How well do first-principles methods describe LiCaNiF6 (P-31c)?

Lattice constant a. Calculations give 5.142 Å with PBE+U. Experiment gives 5.06 Å (Guinier-de Wolff X-ray powder diffraction).

Lattice constant c. Calculations give 9.81 Å with PBE+U. In the lab it is 9.745 Å (Guinier-de Wolff X-ray powder diffraction).